Compound; Space group; Case; experiment; Theory; Result
GaAl2P3; P3m1; -; -; PW91; computed Eg 1.61 eV
BN; Fmm2; biaxially strained by +1% in the (010) plane; -; vdW-DF-cx; "strain-induced change in total energy 5.848 meV/atom; mean in-plane stress σ∥ (positive = tensile) 10.38 GPa"
hexagonal ReB2; -; P = 16 GPa; -; r²SCAN; computed Eg 0.00 eV
δ-WN; -; -; volume = 10.23 Å³/atom (diffraction); optB88-vdW; volume 10.3 Å³/atom
Sc2AlC2; I4/mmm; -; -; PET-OMAD-S (machine-learned potential); volume 13.5 Å³/atom
VNbCN; Pmm2; on the lattice of TaNbCN; -; PBE; computed Eg 0.00 eV
InAl3P4; P-43m; -; -; PBEsol; K0 82 GPa
PdAuInSb; P3m1; -; -; PBEsol; computed Eg 0.00 eV